[HISS] Co3Fe5(1 0 0) surface (space group #139), slab thickness = 7.9 Å: largest local magnetic moment (spin contribution) = 3.317 Bohr magnetons
[r2SCAN] Ga4Mn3O12Y (space group #204) (remark: not the ground state): largest local magnetic moment (spin contribution) = 3.467 Bohr magnetons, Poisson's ratio νH in the Hill approximation = 0.288, longitudinal sound speed in the polycrystalline material = 7.782 km s⁻¹, transverse sound velocity vt of the polycrystalline aggregate = 4.249 km s⁻¹, Debye temperature from elastic constants = 656.2 K
[r²SCAN+rVV10] Pb2FeTaO6 (lead ferrotantalate) (space group #87) (remark: not the ground state): largest local magnetic moment (spin contribution) = 4.089 Bohr magnetons; vs experiment: Pb2FeTaO6 (alloy, R3m): ordered moment 3.08 μB (for Fe, 10 K, neutron powder diffraction)
[PBEsol] N2PU2(11-20) surface (space group #164), slab thickness = 7.5 Å (remark: doubtful): largest local magnetic moment (spin contribution) = 0.976 Bohr magnetons
[HSE06] GdNiO3 (gadolinium nickelate) (space group #167), Sr_Gd defect, 1/8 substitution: largest local magnetic moment (spin contribution) = 6.941 Bohr magnetons
[HSE12] La2O6VZn(11-20) surface (space group #148), slab thickness = 8.4 Å (remark: doubtful: the result may have an error that comes from the set-up or the analysis): largest local magnetic moment (spin contribution) = 0.823 Bohr magnetons
[optPBE-vdW] KNaO6Ru2 (space group #15) (remark: not the ground state): largest local magnetic moment (spin contribution) = 0.602 Bohr magnetons
[LDA] In2MnS6Zr2 (space group #12) (remark: not the ground state): largest local magnetic moment (spin contribution) = 4.224 Bohr magnetons
[r2SCAN] F6KLiRh (space group #149): largest local magnetic moment (spin contribution) = 0.657 Bohr magnetons
[r2SCAN] AsIRa2 (space group #166), I_i^{0} defect, 28-atom supercell (remark: doubtful: differences from other cells or methods may come from unequal k-meshes, smearings or other settings): largest local magnetic moment (spin contribution) = 0.610 Bohr magnetons
[TPSS] CoF8Mg2Zn (space group #2): largest local magnetic moment (spin contribution) = 2.708 Bohr magnetons
[r2SCAN] weberite-type La3NbO7 (space group #62), Sr_La defect (6-fold site), 1/12 substitution: largest local magnetic moment (spin contribution) = 0.081 Bohr magnetons
[PBEsol] Li12Nb4PO13 (space group P1) (remark: doubtful): largest local magnetic moment (spin contribution) = 0.118 Bohr magnetons
[HSE06] O11SrTa4 (space group #182), C_O defect (site 3 of 3), 1/22 substitution (remark: doubtful): largest local magnetic moment (spin contribution) = 1.122 Bohr magnetons
[PBEsol] InMnI3, (110) film, about 8 Å thick (on the ordered crystal's own axes), with Cl for the outermost I (remark: doubtful: the result may have an error that comes from the set-up or the analysis): largest local magnetic moment (spin contribution) = 4.126 Bohr magnetons
[PBEsol] LuH2O2Cl (space group Pnma), N substituting for O (site 2 of 2), 12.5% N (remark: doubtful: two programs disagree under PBEsol): largest local magnetic moment (spin contribution) = 0.229 Bohr magnetons
[r²SCAN+rVV10] SiS2, Ga substituting for Si in a sheet, 6.25% Ga: largest local magnetic moment (spin contribution) = 0.065 Bohr magnetons
[r2SCAN] AlCuF6(11-20) surface (space group #148), slab thickness = 7.3 Å: largest local magnetic moment (spin contribution) = 1.200 Bohr magnetons
[r2SCAN] CuNb2O6 (copper(II) niobate), (100)-oriented film, thickness ≈ 11 Å, indices referred to the ordered cell (remark: not the ground state): largest local magnetic moment (spin contribution) = 0.686 Bohr magnetons
[r²SCAN+D3(BJ)] BrIO2Y2 (space group #99), Se_Br defect, 1/4 substitution (remark: doubtful: differences from other cells or methods may come from unequal k-meshes, smearings or other settings): largest local magnetic moment (spin contribution) = 0.718 Bohr magnetons
[r2SCAN] FLiO4PV (space group #2): largest local magnetic moment (spin contribution) = 1.659 Bohr magnetons
[PBEsol] Fr2NiO2 (space group #139): largest local magnetic moment (spin contribution) = 1.198 Bohr magnetons
[HSE06] GeO8Zr3 (space group #121), Re_Ge defect, 1/4 substitution (remark: doubtful: differences from other cells or methods may come from unequal k-meshes, smearings or other settings): largest local magnetic moment (spin contribution) = 0.550 Bohr magnetons
[r2SCAN] Ba3Hf2MnO9 (space group #164): largest local magnetic moment (spin contribution) = 2.795 Bohr magnetons